Relaxed structures from a DFT study of Rh on Zn's site in ZnTe (F-43m)

They can include metastable forms and reference structures, such as a clean host or a free molecule. Learned potentials proposed many of the starting structures, and made any amorphous part.

A periodic cell (RhTe27Zn26, charge +1), relaxed in r2SCAN+rVV10 with forces of up to 0.14 eV/Å left:
54
Lattice="9.1221 0 -9.1221 0 9.1221 -9.1221 9.1221 9.1221 0" pbc="T T T"
Te 16.817 16.869 -16.819
Te 13.702 13.712 -16.723
Te 10.764 10.491 -16.595
Zn 9.146 6.155 -15.224
Zn 9.151 12.136 -15.177
Te 7.621 10.636 -13.651
Te 13.682 10.705 -13.683
Te 10.646 13.713 -13.662
Te 16.725 13.712 -13.702
Te 13.684 16.738 -13.681
Te 10.663 7.568 -13.635
Zn 6.085 6.098 -12.155
Zn 9.137 9.11 -12.136
Zn 12.142 12.188 -12.138
Te 16.597 10.465 -10.777
Te 13.633 7.562 -10.661
Te 10.612 4.467 -10.614
Te 7.614 7.58 -10.63
Te 4.591 10.634 -10.621
Te 10.637 10.646 -10.636
Te 7.609 13.708 -10.637
Te 13.666 13.708 -10.635
Te 10.547 16.869 -10.547
Rh 9.121 0.263 -9.123
Zn 9.123 6.052 -9.12
Zn 3.015 6.153 -9.092
Zn 15.23 6.152 -9.14
Zn 6.107 9.108 -9.106
Zn 12.138 9.106 -9.137
Zn 3.062 12.133 -9.092
Zn 15.192 12.122 -9.146
Zn 9.121 12.18 -9.122
Te 7.629 4.467 -7.63
Te 4.606 7.568 -7.581
Te 10.63 7.579 -7.613
Te 7.608 10.645 -7.608
Te 13.653 10.63 -7.622
Te 10.633 13.702 -7.606
Zn 6.084 0.08 -6.076
Zn 3.033 3.062 -6.09
Zn 6.108 5.997 -6.11
Zn 12.162 6.099 -6.083
Zn 9.107 9.107 -6.105
Zn 6.104 12.187 -6.103
Zn 3.162 9.039 -5.958
Te 4.561 4.532 -4.561
Te 7.583 7.562 -4.61
Te 10.623 10.631 -4.591
Zn 5.949 9.023 -3.173
Zn 9.097 12.13 -3.06
Zn 3.043 0.079 -3.039
Zn 6.092 3.066 -3.027
Zn 3.012 5.996 -3.012
Zn 9.108 6.153 -3.017

A periodic cell (RhTe27Zn26, charge +1, atomic moments summing to 1.6 μB), relaxed in r2SCAN+rVV10 with forces of up to 0.13 eV/Å left:
54
Lattice="9.1221 0 -9.1221 0 9.1221 -9.1221 9.1221 9.1221 0" pbc="T T T"
Te 10.613 10.625 -16.749
Te 13.682 13.684 -16.714
Te 16.751 16.678 -16.741
Zn 12.161 9.138 -15.202
Te 10.645 7.604 -13.68
Te 7.613 10.635 -13.681
Te 13.682 10.647 -13.683
Te 10.653 13.684 -13.684
Te 16.71 13.684 -13.682
Te 13.682 16.73 -13.683
Zn 9.143 3.077 -12.173
Zn 6.086 6.103 -12.155
Zn 9.13 9.123 -12.151
Zn 15.204 9.137 -12.164
Zn 12.163 12.164 -12.162
Te 13.682 13.685 -10.652
Te 10.644 4.569 -10.643
Te 7.603 7.601 -10.64
Te 13.681 7.604 -10.646
Te 4.561 10.634 -10.63
Te 10.646 10.641 -10.645
Te 16.745 10.638 -10.626
Te 7.6 13.657 -10.643
Te 10.618 16.68 -10.621
Zn 6.073 3.074 -9.1
Zn 12.168 3.069 -9.136
Zn 3.059 6.067 -9.081
Zn 9.123 6.096 -9.12
Zn 6.091 9.124 -9.114
Zn 12.156 9.124 -9.127
Zn 9.124 12.154 -9.12
Rh 9.113 18.196 -9.129
Te 7.6 4.569 -7.599
Te 4.563 7.605 -7.598
Te 10.641 7.602 -7.602
Te 7.599 10.641 -7.598
Te 13.684 10.633 -7.611
Te 10.645 13.655 -7.597
Zn 6.096 0.042 -6.089
Zn 3.052 3.04 -6.07
Zn 9.107 3.071 -6.073
Zn 0.038 6.062 -6.055
Zn 6.072 6.095 -6.069
Zn 12.159 6.101 -6.085
Zn 9.117 9.124 -6.088
Zn 6.081 12.164 -6.081
Te 4.562 4.551 -4.56
Te 7.598 7.604 -4.563
Te 10.632 10.634 -4.561
Zn 9.088 6.063 -3.062
Zn 3.03 0.042 -3.027
Zn 6.075 3.042 -3.046
Zn 3.053 6.095 -3.049
Zn 6.064 6.067 -0.034

A periodic cell (RhTe27Zn26, charge +3), relaxed in r2SCAN+rVV10 with forces of up to 0.12 eV/Å left:
54
Lattice="9.1221 0 -9.1221 0 9.1221 -9.1221 9.1221 9.1221 0" pbc="T T T"
Te 10.512 10.551 -16.853
Te 13.669 13.644 -16.718
Te 16.717 16.749 -16.712
Te 10.635 7.611 -13.675
Te 7.599 10.626 -13.659
Te 13.683 10.651 -13.684
Te 10.65 13.644 -13.697
Te 16.714 13.648 -13.675
Te 13.681 16.66 -13.685
Zn 6.108 6.073 -12.136
Zn 9.123 9.124 -12.136
Zn 12.149 12.143 -12.15
Te 13.692 13.648 -10.65
Te 10.648 16.75 -10.653
Te 10.642 4.585 -10.644
Te 7.603 7.595 -10.641
Te 13.676 7.612 -10.634
Te 4.585 10.625 -10.644
Te 10.638 10.633 -10.639
Te 7.615 13.675 -10.629
Te 16.839 10.572 -10.53
Zn 3.076 6.062 -9.069
Zn 9.123 6.114 -9.121
Zn 6.109 9.124 -9.121
Zn 12.137 9.123 -9.121
Zn 9.121 12.144 -9.122
Rh 9.109 18.098 -9.134
Zn 6.068 3.061 -9.036
Te 7.602 4.584 -7.601
Te 4.571 7.611 -7.609
Te 10.64 7.596 -7.604
Te 7.605 10.633 -7.606
Te 13.659 10.625 -7.603
Te 10.627 13.673 -7.617
Zn 3.042 3.072 -6.081
Zn 9.041 3.056 -6.067
Zn 6.064 6.101 -6.057
Zn 12.136 6.069 -6.108
Zn 3.045 9.096 -6.077
Zn 9.122 9.123 -6.106
Zn 6.094 12.143 -6.095
Zn 6.025 0.061 -6.023
Zn 0.052 6.06 -6.042
Te 4.559 4.558 -4.563
Te 7.61 7.612 -4.567
Te 10.643 10.626 -4.586
Zn 3.099 0.061 -3.097
Zn 0.084 3.062 -3.057
Zn 3.065 6.101 -3.059
Zn 9.076 6.057 -3.078
Zn 6.081 3.075 -3.04
Zn 6.08 9.099 -3.041
Zn 3.052 3.056 -0.084
Zn 6.048 6.061 -0.048

A periodic cell (RhTe27Zn26, charge -1, atomic moments summing to 1.6 μB), relaxed in r2SCAN+rVV10 with forces of up to 0.16 eV/Å left:
54
Lattice="9.1221 0 -9.1221 0 9.1221 -9.1221 9.1221 9.1221 0" pbc="T T T"
Zn 12.167 12.137 -18.189
Zn 15.239 15.257 -18.21
Te 16.781 16.796 -16.785
Te 13.698 13.699 -16.726
Te 10.747 10.611 -16.615
Zn 9.175 12.137 -15.195
Zn 15.201 12.181 -15.2
Zn 12.168 15.204 -15.199
Zn 18.209 15.255 -15.238
Zn 15.232 18.224 -15.229
Te 10.646 7.574 -13.667
Te 7.602 10.637 -13.681
Te 13.684 10.657 -13.681
Te 10.641 13.7 -13.668
Te 16.724 13.695 -13.693
Te 13.683 16.725 -13.683
Zn 9.128 9.125 -12.166
Zn 18.191 12.129 -12.161
Zn 6.09 12.167 -12.152
Zn 12.165 12.182 -12.163
Zn 15.201 15.205 -12.164
Zn 12.135 6.04 -12.137
Zn 9.157 15.256 -12.128
Zn 12.137 18.225 -12.135
Te 13.664 7.573 -10.651
Te 16.631 10.587 -10.736
Te 10.624 4.495 -10.626
Te 7.606 7.593 -10.638
Te 4.562 10.638 -10.64
Te 10.642 10.643 -10.642
Te 7.6 13.696 -10.642
Te 13.671 13.695 -10.639
Te 10.581 16.795 -10.586
Zn 15.206 12.128 -9.174
Zn 12.125 15.254 -9.155
Rh 9.132 0.224 -9.114
Zn 9.123 6.057 -9.121
Zn 6.076 9.124 -9.115
Zn 12.169 9.122 -9.126
Zn 9.121 12.185 -9.122
Te 7.618 4.495 -7.619
Te 4.575 7.573 -7.597
Te 10.636 7.591 -7.606
Te 7.601 10.643 -7.602
Te 13.681 10.637 -7.603
Te 10.641 13.692 -7.602
Zn 6.106 6.041 -6.108
Zn 9.117 9.123 -6.075
Zn 12.156 12.168 -6.087
Zn 3.098 9.096 -6.023
Te 4.56 4.549 -4.561
Te 7.594 7.572 -4.58
Te 10.641 10.637 -4.563
Zn 6.028 9.096 -3.094

A periodic cell (RhTe27Zn26, charge -3), relaxed in r2SCAN+rVV10 with forces of up to 0.18 eV/Å left:
54
Lattice="9.1221 0 -9.1221 0 9.1221 -9.1221 9.1221 9.1221 0" pbc="T T T"
Rh 9.148 9.146 -18.22
Zn 12.126 12.122 -18.15
Zn 15.262 15.272 -18.121
Te 10.606 10.591 -16.759
Te 16.787 16.811 -16.76
Te 13.684 13.682 -16.723
Zn 12.128 9.215 -15.235
Zn 9.215 12.12 -15.237
Zn 15.181 12.183 -15.179
Zn 12.172 15.18 -15.194
Zn 18.146 15.261 -15.239
Zn 15.235 18.173 -15.225
Te 10.643 7.598 -13.701
Te 7.595 10.647 -13.689
Te 13.689 10.635 -13.675
Te 10.643 13.682 -13.682
Te 16.726 13.677 -13.675
Te 13.689 16.693 -13.678
Zn 9.133 9.135 -12.186
Zn 12.185 12.184 -12.185
Zn 15.206 15.183 -12.16
Zn 12.154 6.12 -12.129
Zn 15.261 9.237 -12.104
Zn 18.153 12.116 -12.114
Zn 6.115 12.188 -12.126
Zn 9.243 15.269 -12.105
Zn 12.142 18.172 -12.133
Te 10.65 4.53 -10.643
Te 7.606 7.601 -10.636
Te 13.721 7.605 -10.627
Te 4.552 10.648 -10.646
Te 10.646 10.646 -10.636
Te 16.8 10.577 -10.567
Te 7.617 13.739 -10.625
Te 13.69 13.678 -10.64
Te 10.604 16.81 -10.583
Zn 15.253 12.118 -9.213
Zn 12.125 15.261 -9.22
Zn 9.127 6.049 -9.116
Zn 6.057 9.136 -9.109
Zn 12.199 9.133 -9.118
Zn 9.131 12.215 -9.113
Te 7.601 4.53 -7.592
Te 4.541 7.599 -7.6
Te 10.644 7.599 -7.599
Te 7.609 10.648 -7.597
Te 13.703 10.65 -7.587
Te 10.648 13.73 -7.595
Zn 3.034 3.063 -6.087
Zn 6.114 6.12 -6.088
Zn 9.126 9.132 -6.043
Te 4.572 4.578 -4.549
Te 7.617 7.605 -4.52
Te 10.657 10.65 -4.541

A periodic cell (RhTe27Zn26, charge -2, atomic moments summing to 0.8 μB), relaxed in r2SCAN+rVV10 with forces of up to 0.17 eV/Å left:
54
Lattice="9.1221 0 -9.1221 0 9.1221 -9.1221 9.1221 9.1221 0" pbc="T T T"
Zn 12.141 12.15 -18.169
Zn 15.253 15.239 -18.17
Te 16.823 16.75 -16.794
Te 10.657 10.632 -16.702
Te 13.688 13.693 -16.718
Zn 15.281 18.186 -15.258
Zn 12.15 9.185 -15.212
Zn 9.194 12.151 -15.221
Zn 15.187 12.185 -15.181
Zn 12.183 15.207 -15.184
Zn 18.192 15.232 -15.224
Te 10.647 7.595 -13.69
Te 7.609 10.643 -13.693
Te 13.686 10.643 -13.679
Te 10.65 13.692 -13.679
Te 16.721 13.69 -13.679
Te 13.691 16.75 -13.675
Zn 6.077 6.088 -12.165
Zn 9.137 9.135 -12.176
Zn 12.183 12.184 -12.179
Zn 12.158 6.108 -12.134
Zn 15.228 9.192 -12.14
Zn 6.09 12.159 -12.15
Zn 18.183 12.157 -12.129
Zn 9.193 15.233 -12.119
Zn 12.104 18.185 -12.088
Te 10.648 4.545 -10.633
Te 7.607 7.607 -10.636
Te 13.715 7.598 -10.63
Te 4.545 10.641 -10.633
Te 10.653 10.648 -10.639
Te 16.726 10.63 -10.646
Te 7.601 13.686 -10.642
Te 13.685 13.69 -10.645
Te 10.566 16.747 -10.55
Zn 15.239 12.155 -9.186
Zn 12.136 15.233 -9.173
Rh 9.134 0.113 -9.111
Zn 9.13 6.073 -9.113
Zn 6.066 9.136 -9.106
Zn 12.196 9.133 -9.118
Zn 9.132 12.195 -9.111
Te 7.61 4.544 -7.596
Te 4.55 7.596 -7.596
Te 10.649 7.605 -7.594
Te 7.604 10.649 -7.59
Te 13.718 10.643 -7.596
Te 10.661 13.685 -7.58
Zn 3.054 3.034 -6.07
Zn 6.107 6.107 -6.088
Zn 9.125 9.134 -6.048
Te 4.569 4.569 -4.553
Te 7.612 7.596 -4.532
Te 10.648 10.645 -4.528

A periodic cell (RhTe27Zn26, atomic moments summing to 0.8 μB), relaxed in r2SCAN+rVV10 with forces of up to 0.14 eV/Å left:
54
Lattice="9.1221 0 -9.1221 0 9.1221 -9.1221 9.1221 9.1221 0" pbc="T T T"
Zn 12.171 12.162 -18.195
Te 16.831 16.761 -16.826
Te 13.702 13.718 -16.718
Te 10.725 10.595 -16.627
Zn 9.168 12.169 -15.183
Zn 15.207 12.182 -15.207
Te 10.66 7.575 -13.663
Te 7.625 10.631 -13.679
Te 13.682 10.677 -13.683
Te 10.654 13.719 -13.661
Te 16.714 13.716 -13.699
Te 13.683 16.772 -13.681
Zn 6.073 6.112 -12.166
Zn 9.139 9.112 -12.153
Zn 6.081 12.149 -12.159
Zn 12.16 12.182 -12.155
Zn 18.2 12.161 -12.173
Te 13.664 7.574 -10.661
Te 16.645 10.572 -10.734
Te 10.622 4.502 -10.625
Te 7.609 7.593 -10.634
Te 4.56 10.629 -10.617
Te 10.643 10.643 -10.642
Te 7.596 13.665 -10.647
Te 13.666 13.714 -10.645
Te 10.53 16.761 -10.546
Zn 15.202 12.153 -9.167
Rh 9.127 0.17 -9.119
Zn 3.011 6.116 -9.104
Zn 9.124 6.063 -9.119
Zn 6.09 9.112 -9.105
Zn 12.157 9.112 -9.137
Zn 9.123 12.17 -9.121
Te 7.619 4.502 -7.62
Te 4.575 7.577 -7.586
Te 10.636 7.595 -7.609
Te 7.6 10.644 -7.601
Te 13.684 10.627 -7.626
Te 10.649 13.663 -7.595
Zn 6.137 0.03 -6.13
Zn 6.098 6.031 -6.102
Zn 0.018 6.112 -6.101
Zn 12.173 6.113 -6.073
Zn 9.107 9.112 -6.088
Zn 12.168 12.148 -6.079
Zn 3.101 9.104 -6.018
Te 4.561 4.531 -4.561
Te 7.582 7.574 -4.584
Te 10.619 10.63 -4.565
Zn 6.017 9.098 -3.107
Zn 2.988 0.032 -2.988
Zn 3.022 6.03 -3.02
Zn 9.105 6.111 -3.02
Zn 6.109 6.115 -0.014

A periodic cell (RhTe27Zn26, charge +2, atomic moments summing to 0.8 μB), relaxed in r2SCAN+rVV10:
54
Lattice="9.1221 0 -9.1221 0 9.1221 -9.1221 9.1221 9.1221 0" pbc="T T T"
Te 10.638 10.538 -16.724
Te 13.685 13.684 -16.722
Te 16.728 16.785 -16.732
Zn 9.166 6.109 -15.18
Te 10.654 7.595 -13.654
Te 13.685 10.676 -13.68
Te 10.645 13.686 -13.679
Te 16.723 13.682 -13.684
Te 13.683 16.717 -13.682
Te 7.617 10.639 -13.649
Zn 6.093 6.096 -12.149
Zn 9.132 9.115 -12.13
Zn 12.149 12.173 -12.147
Te 13.655 7.591 -10.656
Te 10.63 4.529 -10.629
Te 7.607 7.586 -10.634
Te 16.723 10.531 -10.646
Te 4.591 10.638 -10.624
Te 10.64 10.646 -10.64
Te 7.615 13.702 -10.63
Te 13.683 13.682 -10.641
Te 10.632 16.786 -10.639
Zn 15.186 6.108 -9.161
Zn 6.07 3.04 -9.086
Zn 3.059 6.109 -9.075
Zn 9.123 6.08 -9.12
Zn 6.11 9.114 -9.109
Zn 12.135 9.111 -9.135
Zn 9.12 12.165 -9.123
Rh 9.117 18.226 -9.126
Te 7.616 4.529 -7.611
Te 4.587 7.595 -7.587
Te 10.636 7.585 -7.608
Te 7.603 10.645 -7.603
Te 13.65 10.633 -7.619
Te 10.627 13.698 -7.615
Zn 9.099 3.046 -6.056
Zn 3.033 3.076 -6.093
Zn 6.083 6.046 -6.082
Zn 12.154 6.095 -6.091
Zn 9.11 9.112 -6.11
Zn 6.096 12.173 -6.095
Zn 6.044 0.105 -6.037
Zn 3.094 9.086 -6.025
Te 4.56 4.539 -4.562
Te 7.588 7.592 -4.59
Te 10.626 10.635 -4.596
Zn 3.082 0.106 -3.079
Zn 0.034 3.043 -3.058
Zn 9.085 6.108 -3.062
Zn 6.027 9.078 -3.096
Zn 6.091 3.079 -3.025
Zn 3.04 6.045 -3.038
Zn 3.058 3.044 -0.022

A periodic cell (RhTe64Zn63, charge +1, atomic moments summing to 1.6 μB), relaxed in r2SCAN+rVV10:
128
Lattice="-12.1628 0 12.1628 0 12.1628 12.1628 -12.1628 12.1628 0" pbc="T T T"
Zn -6.081 6.084 0.012
Zn -9.114 9.108 0.028
Zn -3.02 0.024 3.022
Zn -6.078 3.044 3.044
Zn -3.048 6.089 3.047
Zn -6.082 9.12 3.047
Zn -9.122 12.165 3.044
Zn -9.11 6.069 3.053
Zn -12.135 9.104 3.055
Te -4.561 4.557 4.562
Te -7.599 7.596 4.564
Te -10.64 10.642 4.564
Te -13.673 13.677 4.561
Zn -6.081 0.015 6.082
Zn -9.118 3.045 6.083
Zn -3.045 3.045 6.079
Zn -12.151 6.083 6.083
Zn -6.081 6.082 6.082
Zn -0.013 6.084 6.08
Zn -15.198 9.127 6.089
Zn -9.115 9.12 6.083
Zn -3.048 9.12 6.079
Zn -12.155 12.161 6.094
Zn -6.081 12.161 6.082
Zn -9.121 15.203 6.085
Te -7.601 4.557 7.602
Te -10.642 7.603 7.604
Te -4.562 7.597 7.601
Te -13.684 10.642 7.604
Te -7.602 10.64 7.603
Te -16.723 13.678 7.604
Te -10.639 13.684 7.604
Te -13.684 16.716 7.6
Zn -9.142 0.024 9.141
Zn -6.085 3.044 9.119
Zn -12.154 3.06 9.116
Zn -15.202 6.091 9.124
Zn -9.115 6.089 9.115
Zn -3.052 6.071 9.111
Zn -18.238 9.127 9.128
Zn -12.162 9.126 9.124
Zn -6.082 9.12 9.116
Zn -0.029 9.104 9.108
Zn -15.2 12.164 9.126
Zn -9.123 12.162 9.123
Zn -12.163 15.201 9.123
Zn -6.084 15.203 9.121
Zn -9.123 18.24 9.124
Te -10.644 4.566 10.645
Te -13.684 7.605 10.642
Te -7.603 7.603 10.643
Te -16.723 10.642 10.643
Te -10.642 10.642 10.644
Te -4.562 10.642 10.64
Te -13.683 13.682 10.643
Te -7.602 13.683 10.64
Te -16.726 16.716 10.643
Te -10.639 16.719 10.64
Te -13.686 19.741 10.64
Te -19.766 13.677 10.653
Zn -3.05 9.107 12.134
Zn -15.205 3.057 12.172
Zn -9.12 3.058 12.153
Zn -12.163 6.101 12.163
Zn -6.082 6.084 12.15
Zn -15.202 9.126 12.164
Zn -9.124 9.127 12.162
Zn -18.233 12.16 12.171
Zn -12.163 12.165 12.163
Zn -6.091 12.161 12.156
Zn -15.203 15.201 12.163
Zn -9.122 15.201 12.163
Zn -12.162 18.227 12.164
Rh -12.159 24.309 12.167
Te -13.637 22.781 13.642
Te -13.681 4.566 13.682
Te -16.722 7.603 13.684
Te -10.64 7.605 13.685
Te -19.763 10.643 13.686
Te -13.682 10.642 13.683
Te -7.602 10.642 13.684
Te -22.825 13.667 13.669
Te -16.722 13.684 13.687
Te -10.642 13.682 13.684
Te -4.558 13.677 13.674
Te -19.764 16.724 13.687
Te -13.686 16.718 13.687
Te -7.599 16.716 13.684
Te -10.638 19.742 13.689
Te -16.723 19.764 13.686
Zn -12.173 3.062 15.21
Zn -9.123 6.091 15.202
Zn -12.164 9.127 15.202
Zn -6.088 9.128 15.198
Zn -15.203 12.162 15.203
Zn -9.125 12.164 15.2
Zn -18.241 15.203 15.205
Zn -12.163 15.201 15.203
Zn -15.202 18.24 15.202
Te -13.683 7.602 16.722
Te -16.724 10.64 16.723
Te -10.641 10.642 16.723
Te -19.764 13.684 16.725
Te -13.686 13.683 16.723
Te -7.601 13.679 16.723
Te -22.8 16.726 16.726
Te -16.725 16.726 16.726
Te -10.641 16.716 16.726
Te -19.763 19.767 16.725
Te -13.686 19.763 16.726
Te -16.708 22.804 16.709
Zn -9.127 9.128 18.237
Zn -12.17 12.161 18.233
Zn -15.205 15.203 18.241
Zn -18.244 18.25 18.245
Te -13.686 10.641 19.762
Te -16.723 13.684 19.765
Te -10.65 13.678 19.766
Te -19.762 16.726 19.764
Te -13.687 16.725 19.764
Te -22.802 19.763 19.764
Te -16.724 19.767 19.765
Te -19.779 22.804 19.781
Zn -15.204 12.165 21.282
Te -13.659 13.66 22.824
Te -16.723 16.724 22.802
Te -19.764 19.765 22.804
Te -22.853 22.782 22.845

A periodic cell (RhTe64Zn63, charge -1, atomic moments summing to 1.6 μB), relaxed in r2SCAN+rVV10:
128
Lattice="-12.1628 0 12.1628 0 12.1628 12.1628 -12.1628 12.1628 0" pbc="T T T"
Zn -9.055 12.146 3.108
Te -4.557 4.554 4.557
Te -7.602 7.596 4.561
Te -10.64 10.627 4.566
Te -13.682 13.672 4.553
Zn -6.083 6.074 6.08
Zn -9.135 9.112 6.088
Zn -12.158 12.161 6.067
Zn -6.081 12.152 6.082
Zn -15.192 15.195 6.072
Te -7.606 4.554 7.606
Te -10.645 7.58 7.614
Te -4.562 7.596 7.601
Te -13.68 10.639 7.602
Te -7.605 10.632 7.604
Te -16.723 13.68 7.604
Te -10.643 13.681 7.6
Te -13.68 16.725 7.601
Zn -9.152 6.04 9.149
Zn -12.167 9.115 9.122
Zn -6.09 9.111 9.132
Zn -3.107 12.147 9.056
Zn -15.204 12.158 9.122
Zn -9.12 12.167 9.119
Zn -18.255 15.194 9.135
Zn -12.158 15.208 9.121
Zn -15.192 18.257 9.134
Te -13.678 7.589 10.647
Te -7.615 7.58 10.644
Te -16.723 10.639 10.646
Te -10.642 10.639 10.643
Te -4.566 10.626 10.639
Te -19.774 13.672 10.645
Te -13.682 13.682 10.643
Te -7.599 13.681 10.643
Te -16.725 16.725 10.645
Te -10.643 16.729 10.643
Te -13.682 19.784 10.643
Te -10.658 4.499 10.659
Rh -12.164 0.24 12.162
Zn -12.164 6.045 12.163
Zn -15.203 9.115 12.159
Zn -9.123 9.115 12.166
Zn -18.259 12.161 12.168
Zn -12.163 12.162 12.163
Zn -6.067 12.16 12.157
Zn -21.294 15.16 12.217
Zn -15.205 15.208 12.168
Zn -9.121 15.208 12.157
Zn -18.235 18.254 12.176
Zn -12.164 18.271 12.162
Zn -15.159 21.341 12.201
Te -13.603 22.889 13.606
Te -13.667 4.499 13.669
Te -16.712 7.58 13.681
Te -10.647 7.589 13.679
Te -19.76 10.627 13.686
Te -13.683 10.639 13.684
Te -7.602 10.639 13.681
Te -16.726 13.681 13.683
Te -10.643 13.682 13.683
Te -4.553 13.671 13.683
Te -19.757 16.729 13.687
Te -13.683 16.729 13.683
Te -7.601 16.725 13.681
Te -16.712 19.78 13.681
Te -10.645 19.784 13.681
Te -22.708 13.631 13.782
Zn -15.177 6.04 15.175
Zn -18.238 9.112 15.191
Zn -12.16 9.115 15.202
Zn -15.207 12.166 15.206
Zn -9.123 12.158 15.203
Zn -24.273 15.161 15.196
Zn -18.243 15.21 15.209
Zn -12.169 15.208 15.205
Zn -6.073 15.194 15.191
Zn -21.281 18.243 15.207
Zn -15.205 18.258 15.205
Zn -9.136 18.257 15.19
Zn -18.24 21.286 15.205
Zn -12.204 21.338 15.16
Zn -15.163 24.285 15.164
Te -13.682 7.58 16.711
Te -16.722 10.632 16.721
Te -10.645 10.639 16.724
Te -13.683 13.681 16.726
Te -7.603 13.68 16.723
Te -22.801 16.729 16.732
Te -16.722 16.732 16.723
Te -10.645 16.725 16.725
Te -19.764 19.766 16.724
Te -13.682 19.778 16.714
Te -16.719 22.807 16.72
Te -19.729 13.693 16.76
Zn -15.194 9.111 18.236
Zn -21.28 15.21 18.246
Zn -15.209 15.209 18.243
Zn -18.244 18.25 18.245
Zn -12.179 18.251 18.236
Zn -21.283 21.286 18.248
Zn -15.205 21.285 18.24
Zn -18.245 24.322 18.244
Zn -12.169 12.16 18.259
Zn -9.135 15.194 18.253
Zn -24.313 18.254 18.254
Te -16.758 13.692 19.73
Te -13.687 10.625 19.76
Te -10.643 13.671 19.773
Te -19.766 16.732 19.767
Te -13.687 16.726 19.759
Te -22.807 19.78 19.776
Te -16.723 19.765 19.766
Te -19.769 22.807 19.77
Zn -18.245 15.209 21.28
Zn -12.213 15.16 21.291
Zn -15.207 18.241 21.282
Zn -21.284 18.258 21.284
Zn -24.287 21.34 21.329
Zn -18.248 21.285 21.283
Zn -21.325 24.284 21.326
Te -13.782 13.638 22.706
Te -16.73 16.726 22.802
Te -19.774 19.778 22.807
Te -22.883 22.889 22.886
Zn -15.197 15.159 24.275
Zn -18.253 18.251 24.31
Zn -21.329 21.338 24.285

A periodic cell (RhTe64Zn63, charge -2, atomic moments summing to 0.8 μB), relaxed in r2SCAN+rVV10:
128
Lattice="-12.1628 0 12.1628 0 12.1628 12.1628 -12.1628 12.1628 0" pbc="T T T"
Te -10.646 10.635 4.536
Te -13.675 13.676 4.534
Te -4.558 4.554 4.559
Te -7.601 7.6 4.562
Zn -12.158 12.16 6.047
Zn -6.081 6.08 6.083
Zn -9.14 9.139 6.067
Zn -15.186 15.181 6.061
Te -7.604 4.554 7.606
Te -10.642 7.597 7.603
Te -4.56 7.6 7.604
Te -13.682 10.643 7.6
Te -7.6 10.639 7.601
Te -16.726 13.678 7.601
Te -10.644 13.678 7.598
Te -13.683 16.719 7.597
Zn -9.143 6.062 9.143
Zn -12.169 9.119 9.119
Zn -6.066 9.14 9.141
Zn -15.207 12.158 9.12
Zn -9.117 12.169 9.118
Zn -18.266 15.179 9.142
Zn -12.157 15.206 9.117
Zn -15.192 18.251 9.134
Te -10.646 4.532 10.649
Te -13.681 7.596 10.645
Te -7.602 7.597 10.643
Te -16.728 10.643 10.645
Te -10.643 10.64 10.644
Te -4.533 10.634 10.647
Te -13.683 13.681 10.643
Te -7.594 13.677 10.646
Te -16.73 16.718 10.643
Te -10.642 16.722 10.644
Te -13.685 19.766 10.641
Te -19.796 13.673 10.651
Rh -12.159 0.115 12.16
Zn -12.163 6.051 12.163
Zn -15.208 9.119 12.157
Zn -9.119 9.119 12.169
Zn -18.282 12.158 12.169
Zn -12.163 12.164 12.163
Zn -6.044 12.159 12.159
Zn -21.315 15.18 12.232
Zn -15.21 15.206 12.169
Zn -9.116 15.206 12.156
Zn -18.238 18.251 12.177
Zn -12.162 18.27 12.165
Zn -15.158 21.312 12.222
Te -13.585 22.832 13.592
Te -13.677 4.532 13.679
Te -16.723 7.597 13.683
Te -10.644 7.596 13.682
Te -19.793 10.634 13.681
Te -13.682 10.64 13.683
Te -7.598 10.643 13.682
Te -22.8 13.667 13.696
Te -16.73 13.677 13.682
Te -10.642 13.681 13.684
Te -4.529 13.673 13.678
Te -19.75 16.737 13.686
Te -13.683 16.722 13.684
Te -7.595 16.718 13.684
Te -16.726 19.763 13.69
Te -10.638 19.764 13.689
Zn -15.124 24.254 15.128
Zn -15.184 6.062 15.183
Zn -18.259 9.139 15.185
Zn -12.157 9.119 15.207
Zn -21.3 12.218 15.192
Zn -15.209 12.169 15.209
Zn -9.119 12.158 15.207
Zn -24.258 15.185 15.179
Zn -18.253 15.208 15.212
Zn -12.17 15.206 15.21
Zn -6.059 15.179 15.184
Zn -21.278 18.239 15.21
Zn -9.131 18.249 15.194
Zn -15.21 18.25 15.21
Zn -18.236 21.284 15.209
Zn -12.221 21.308 15.162
Te -13.683 7.597 16.723
Te -16.725 10.639 16.726
Te -10.643 10.643 16.728
Te -19.749 13.686 16.74
Te -13.681 13.677 16.731
Te -7.599 13.678 16.726
Te -22.801 16.74 16.741
Te -16.724 16.723 16.726
Te -10.642 16.719 16.731
Te -19.762 19.767 16.726
Te -13.689 19.762 16.728
Te -16.713 22.811 16.714
Zn -18.244 12.18 18.244
Zn -21.277 15.208 18.236
Zn -18.244 18.247 18.244
Zn -12.178 18.251 18.24
Zn -15.209 21.283 18.237
Zn -18.244 24.308 18.245
Zn -15.186 9.139 18.259
Zn -12.167 12.159 18.281
Zn -15.211 15.208 18.254
Zn -9.141 15.18 18.265
Zn -24.312 18.252 18.25
Zn -21.279 21.284 18.252
Te -13.679 10.633 19.792
Te -16.738 13.684 19.751
Te -10.649 13.674 19.795
Te -19.763 16.723 19.765
Te -13.686 16.736 19.752
Te -22.797 19.761 19.761
Te -16.724 19.766 19.765
Te -19.775 22.811 19.777
Zn -15.189 12.219 21.299
Zn -18.235 15.208 21.278
Zn -12.231 15.182 21.313
Zn -15.21 18.238 21.28
Zn -21.278 18.25 21.279
Zn -24.267 21.307 21.326
Zn -18.253 21.283 21.279
Zn -21.364 24.253 21.363
Te -13.69 13.667 22.798
Te -16.737 16.736 22.804
Te -19.76 19.762 22.799
Te -22.899 22.826 22.897
Zn -15.174 15.181 24.258
Zn -18.249 18.251 24.311
Zn -21.329 21.309 24.268
